Computed values

compound; symmetry; method; bulk modulus [GPa]; measured
Al2O7Si2; P21/c; SevenNet-l3i5 (machine-learned potential); 131; -
CN4Ta5; P-6m2; HISS; 375; -
Rh3Si; I4/mcm; DFT (PBEsol); 268; -
intermetallic Nb4NiPt3; Fmm2; PET-OMat-S (machine-learned potential); 206; -
cubic double perovskite strontium nickel molybdate; -; MACE-MPA-0 (machine-learned potential); 145; -
C5OZr6; C2/m; MACE-MPA-0 (machine-learned potential); 251; -
intermetallic Rh2Pt; Pnma; DFT (PBEsol); 294; Rh0.66Pt0.33 (fcc solid solution, Fm-3m): bulk modulus = 259 GPa (300 K, synchrotron XRD in diamond anvil cell)
intermetallic TaRu3Co2Al4; Amm2; r2SCAN meta-GGA; 214; -
cesium gold manganese bromide Cs2AuMnBr6; I4/mmm; DFT (PBEsol); 15; -
GeNb2Si2TaTi3; Amm2; HSE06 hybrid DFT; 185; -
In2Al2SSe3; Pm; r2SCAN+D3(BJ); 29; -
Ti4C3S; P63/mmc; GFN1-xTB (tight binding); 202; -
intermetallic CaCu3; R-3m; PET-MAD-S 1.6 (machine-learned potential); 65; -
intermetallic YRh2Sn; P63/mmc; PET-OMAD-S (machine-learned potential); 127; -
LaPt4Ni; P6/mmm; DFT (PBEsol); 198; -
palladium platinum nickel silicide PdPtNi2Si2; P21/m; MACE-MPA-0 (machine-learned potential); 182; -